Simulation summary

formula; space group; system; method; result; measured
ScMnC2; Amm2; -; r²SCAN; "shear modulus 101 GPa; Young's modulus 249 GPa"; -
NO2; P21/m; (100) surface; r2SCAN+rVV10; surface energy 0.14 J/m²; -
MgBeS2; P4_12_12; -; r2SCAN+rVV10; net moment 0.00 μB per atom; -
Cu3ZnO4; P-1; -; r²SCAN; "density 6.23 g/cm³; energy above competing phases 57 meV/atom; cohesive energy 3.99 eV/atom"; -
CuSiO; C2; -; r²SCAN; volume 13.9 Å³ per atom; -
In2SiO3; Cmc2_1; -; r²SCAN; volume 16.5 Å³ per atom; -
K9ZrTi8Te18; C2; -; r²SCAN; energy of formation -1.05 eV per atom; -
ordered Hg0.2Zn0.8Se(312) surface; I-4; -; r2SCAN+rVV10; surface energy 0.50 J/m²; -
ZnRuF7; C2/m; -; r2SCAN+rVV10; "largest atomic moment 1.54 μB; magnetisation 0.00 T; lead of parallel spins over the best other order -3 meV per magnetic atom"; -
Sc2W3N6; P6_3/mcm; -; r²SCAN; volume 10.8 Å³ per atom; -
3C-BaCrO3; -; double counting: following, bands: r2scan, kelvin: 600; r2SCAN+DMFT at 600 K; magnetic ions' share of the states at the poorer edge of the gap by DMFT, taken as 0 if there is no gap or a wide band sets it 0.00 %; -
Ag2ZnSnS3; P4/nmm; -; r2SCAN+rVV10; energy of formation -0.29 eV per atom; -
ScSnSbS5; P2_1/m; -; r2SCAN+rVV10; volume 23.9 Å³ per atom; -
LiV3O4; I4132; -; r²SCAN; "density 5.04 g/cm³; cohesive energy 5.78 eV/atom; states at Fermi level 0.197 per eV per atom"; -
YF3; Pm-3m; -; r²SCAN; energy of formation -4.38 eV per atom; YF3 (Pnma): formation enthalpy -1718 kJ/mol (at 298 K)
CoZrRuO6; P21; -; r2SCAN+U; "density 6.23 g/cm³; energy above competing phases 49 meV/atom"; -
Co2Ni4B; Pbcm; -; r²SCAN; net moment 0.00 μB per atom; -
LiMn2Pd3; P4/mmm; -; r²SCAN; volume 14.2 Å³ per atom; -
Nb2C; Pnma; -; r²SCAN; energy of formation -0.59 eV per atom; Nb2C (phase not stated): formation enthalpy -0.65641 eV/atom (298 K)
CaIr3; P3m1; -; r²SCAN; "density 15.02 g/cm³; energy above competing phases 48 meV/atom; cohesive energy 6.22 eV/atom; states at Fermi level 0.78 per eV per atom"; -
Cr2SiO4; Fddd; -; HSE06; energy of formation -2.35 eV per atom; -
LaTiVO6; P-1; -; r²SCAN; volume 12.7 Å³ per atom; -
Ni2TiSiO6; Pna2_1; -; r2SCAN+U; energy of formation -2.39 eV per atom; -
In3NbS6; Cm; -; r2SCAN+rVV10; "largest atomic moment 0.46 μB; magnetisation 0.00 T; lead of parallel spins over the best other order -25 meV per magnetic atom"; -
Sc2Fe9Ga4Si2(0001) surface; R-3m; -; r²SCAN; surface energy 1.85 J/m²; -
MgScN; R-3m; -; r²SCAN; volume 14.3 Å³ per atom; -
Hf3Cr3Si3H2; Pmmn; -; r²SCAN; volume 13.3 Å³ per atom; -
Sc2GeS5; P63/mmc; -; r2SCAN+rVV10; net moment 0.00 μB per atom; -
Li4Hf2TiS6; P2_1/m; -; r²SCAN; "shear modulus 42 GPa; Young's modulus 103 GPa"; -
Sr2Th4H13; Pmm2; -; derived from the RPA on the volume (on r2SCAN's orbitals); density by the RPA 7.45 g/cm³; -
Mo6AgC; Cm; -; r²SCAN; volume 14.7 Å³ per atom; -
LaSbSe; C2/m; -; r2SCAN+rVV10; "density 6.73 g/cm³; energy above competing phases 5 meV/atom; cohesive energy 5.01 eV/atom; states at Fermi level 0.00 per eV per atom"; -